First-principles data

At the r²SCAN level, PdMoNb (space group P4/nmm, no. 129) (+1% biaxial strain in the (001) plane) shows a mean density of states in a window of roughly ±0.2 eV centred on EF of 0.644 states/eV per atom, an E(ε) − E(0) of 3.397 meV/atom and a ⟨σ∥⟩ (tension positive) of 3.320 GPa. At the LDA level, 2H-TaSe2 (space group P63/mmc) (+3.38% shear strain between [1-100] and [0001]) shows a mean density of states in a window of roughly ±0.2 eV centred on EF of 0.833 states/eV per atom, an E(ε) − E(0) of 0.538 meV/atom and a stress in shear of 0.243 GPa. According to PBEsol, Ag2AuIn (space group P4/mmm) has a mean density of states in a window of roughly ±0.2 eV centred on EF of 0.287 states/eV per atom, an avg. Fermi velocity vF of 12.04 10⁵ m/s, a polycrystalline shear modulus in the Voigt-Reuss-Hill approximation of 24.92 GPa, a Young's modulus (Voigt–Reuss–Hill average) of 69.70 GPa, a C11 of 136.8 GPa and a C12 of 122.4 GPa. According to rVV10, Hf3S4Te2 (space group C2/m, no. 12) (+2% biaxial strain in the (100) plane, other dimensions held) has a mean density of states in a window of roughly ±0.2 eV centred on EF of 0.135 states/eV per atom, an E(ε) − E(0) of 4.785 meV/atom and a ⟨σ∥⟩ (tension positive) of 1.435 GPa. At the rev-vdW-DF2 level, Cu2SbTe (space group Amm2, no. 38) shows a mean density of states in a window of roughly ±0.2 eV centred on EF of 0.400 states/eV per atom and an avg. Fermi velocity vF of 7.235 10⁵ m/s. At the MN15-L level, Hf2Ge (space group I4/mcm, no. 140) shows a mean density of states in a window of roughly ±0.2 eV centred on EF of 0.339 states/eV per atom. According to OFR2, Ag7Ni (space group Fm-3m, no. 225) has a mean density of states in a window of roughly ±0.2 eV centred on EF of 0.292 states/eV per atom. According to LDA, WO2 (space group C2/c, no. 15) has a mean density of states in a window of roughly ±0.2 eV centred on EF of 0.374 states/eV per atom. At the HSE06 level, Mo5Ta (space group P4/mmm, no. 123) shows a mean density of states in a window of roughly ±0.2 eV centred on EF of 0.422 states/eV per atom. At the r²SCAN level, A15 PtTi3 (+4.5% shear strain between [001] and [110]) shows a mean density of states in a window of roughly ±0.2 eV centred on EF of 1.146 states/eV per atom, an E(ε) − E(0) of 4.811 meV/atom and a stress in shear of 2.386 GPa. At the r²SCAN level, Hf3ZrC4 (space group Cmmm, no. 65) shows a mean density of states in a window of roughly ±0.2 eV centred on EF of 0.122 states/eV per atom. According to PBEsol+SOC, Ru4V3Sc (space group P4/mmm, no. 123) has a mean density of states in a window of roughly ±0.2 eV centred on EF of 1.139 states/eV per atom. At the HSE06 level, Sn2CuAu2Co (space group Immm, no. 71) (-1.5% uniaxial strain along [100]) (remark: not the ground state) shows a mean density of states in a window of roughly ±0.2 eV centred on EF of 0.305 states/eV per atom, a spin polarization P close to the Fermi level of -14.95 % and a maximum spin magnetic moment on a single atom of 2.038 Bohr magnetons. At the r2SCAN+SOC level, AlWO4 (space group Cmmm, no. 65) (+2% biaxial strain in the (001) plane) shows a mean density of states in a window of roughly ±0.2 eV centred on EF of 0.178 states/eV per atom. According to rVV10, GaCuNiSr (space group R3m, no. 160) has a mean density of states in a window of roughly ±0.2 eV centred on EF of 0.546 states/eV per atom and an avg. Fermi velocity vF of 5.553 10⁵ m/s. According to r²SCAN, GaZn2Ir4Mg (space group P4/mmm, no. 123) has a mean density of states in a window of roughly ±0.2 eV centred on EF of 0.472 states/eV per atom. According to r2SCAN-L, Mn2FeMoO6 (space group R3) (remark: doubtful) has a mean density of states in a window of roughly ±0.2 eV centred on EF of 0.455 states/eV per atom, a spin polarization P close to the Fermi level of -61.52 % and a maximum spin magnetic moment on a single atom of 3.874 Bohr magnetons. In experiments on it, the ordered moment is 3.8 μB (for Mn, 10 K, powder neutron diffraction). At the LDA (VWN) level, SrZn2GaSi (space group I4mm) shows a mean density of states in a window of roughly ±0.2 eV centred on EF of 0.242 states/eV per atom. At the vdW-DF2 level, VFeIrPt (space group Pmmm) (remark: doubtful) shows a mean density of states in a window of roughly ±0.2 eV centred on EF of 0.668 states/eV per atom, an avg. Fermi velocity vF of 3.244 10⁵ m/s, a spin polarization P close to the Fermi level of -70.25 % and a maximum spin magnetic moment on a single atom of 2.885 Bohr magnetons. At the optB86b-vdW level, AlAu2In (space group P4/mmm, no. 123) shows a mean density of states in a window of roughly ±0.2 eV centred on EF of 0.376 states/eV per atom and an avg. Fermi velocity vF of 10.43 10⁵ m/s. At the MS0 level, Zr2CO (space group R-3m, no. 166) (at 4 GPa) shows a mean density of states in a window of roughly ±0.2 eV centred on EF of 0.270 states/eV per atom and an avg. Fermi velocity vF of 6.842 10⁵ m/s. At the vdW-DF level, Au3ZnGa2 (space group P4/mmm) (on the lattice of Ir3ZnGa2) shows a mean density of states in a window of roughly ±0.2 eV centred on EF of 0.201 states/eV per atom. According to PBEsol, AgNb2 (space group I4/mcm, no. 140) (remark: doubtful: the average over energy may be far from the value at the Fermi level itself, and can even change the other way) has a mean density of states in a window of roughly ±0.2 eV centred on EF of 1.120 states/eV per atom. According to HSE03, ScP2 (space group P6/mmm) has a mean density of states in a window of roughly ±0.2 eV centred on EF of 0.384 states/eV per atom and an avg. Fermi velocity vF of 9.557 10⁵ m/s. At the PBEsol level, AgZnZr6 (space group Pm-3, no. 200) shows a mean density of states in a window of roughly ±0.2 eV centred on EF of 1.144 states/eV per atom, a polycrystalline shear modulus in the Voigt-Reuss-Hill approximation of 49.51 GPa, a Young's modulus (Voigt–Reuss–Hill average) of 128.8 GPa, a C11 of 199.7 GPa, a C12 of 61.62 GPa and a C44 of 39.54 GPa. According to HSE06, ZrTiC2 (space group P-3m1) has a mean density of states in a window of roughly ±0.2 eV centred on EF of 0.114 states/eV per atom. According to rSCAN, Zn3NiSc2 (space group R-3m, no. 166) has a mean density of states in a window of roughly ±0.2 eV centred on EF of 0.624 states/eV per atom. According to PBEsol, CoRuNb2 (space group P4/mmm, no. 123) has a mean density of states in a window of roughly ±0.2 eV centred on EF of 1.177 states/eV per atom, an avg. Fermi velocity vF of 4.126 10⁵ m/s, a polycrystalline shear modulus in the Voigt-Reuss-Hill approximation of 52.21 GPa, a Young's modulus (Voigt–Reuss–Hill average) of 145.9 GPa, a C11 of 273.2 GPa and a C12 of 211.1 GPa. According to LDA, Mo2TiSe6 (space group P3m1, no. 156) has a mean density of states in a window of roughly ±0.2 eV centred on EF of 0.178 states/eV per atom. At the HSE06 level, Mo2PtCu (space group Pmm2) shows a mean density of states in a window of roughly ±0.2 eV centred on EF of 0.429 states/eV per atom and an avg. Fermi velocity vF of 4.709 10⁵ m/s. According to HSE06, La2Al (space group C2/c, no. 15) has a mean density of states in a window of roughly ±0.2 eV centred on EF of 0.883 states/eV per atom. At the LAK level, V3ZrB4 (space group Pmm2, no. 25) shows a mean density of states in a window of roughly ±0.2 eV centred on EF of 0.301 states/eV per atom.